Computed values

Compound; Symmetry; Method; Remark; Enthalpy of formation [eV per atom]; experiment
TiZr3Si4O16; No. 5; LAK; doubtful: it includes the strain energy of another functional's geometry; -3.3; -
CrAgO3F; No. 12; r2SCAN+D3(BJ); -; -1.6; -
SnZrS2Se2; No. 31; DFT-LDA; doubtful: it includes the strain energy of another functional's geometry; -0.9; -
RhSb2; P21/c; DFT-LDA; doubtful: it includes the strain energy of another functional's geometry; -0.5; -
hafnium zirconium nickel arsenide (Hf2Zr2Ni3As8); No. 115; GGA-PBEsol; -; -0.8; -
intermetallic PtAu5Cu6; No. 71; r2SCAN+SOC; doubtful: it includes the strain energy of another functional's geometry; -0.1; -
intermetallic Ni2PtAgCu4; No. 25; DFT-LDA; doubtful: it includes the strain energy of another functional's geometry; 0.0; -
intermetallic Ag3Sn; No. 63; SG4; doubtful: it includes the strain energy of another functional's geometry; 0.0; Ag3Sn (Pmmn): formation enthalpy -18.8 kJ/mol (extrapolated from measurements at 327 to 427 K, at 298 K, by electromotive force measurements)
CdHg2Zn2Se5; I-4m2; HSE; -; -0.6; -
Bi2Si2O7; No. 12; r²SCAN; -; -2.2; -
tungsten boride (W2B3); No. 44; AM05; doubtful: it includes the strain energy of another functional's geometry; -0.4; -
alpha-Nb2C; No. 62; r²SCAN; -; -0.6; Nb2C (phase not stated): formation enthalpy -194.97 kJ/mol (298 K)
CsRb2K2LiBi2; R-3m; r²SCAN; -; -0.5; -
La2Pd6Zn; P-3m1; rev-vdW-DF2; doubtful: it includes the strain energy of another functional's geometry; -0.8; -
intermetallic Zr4Co3Rh3Ni6; No. 69; GGA-PBEsol; -; -0.4; -
Cd3Hg2Zn2S7; R3m; PET-OMat-S (machine-learned potential); -; -0.5; -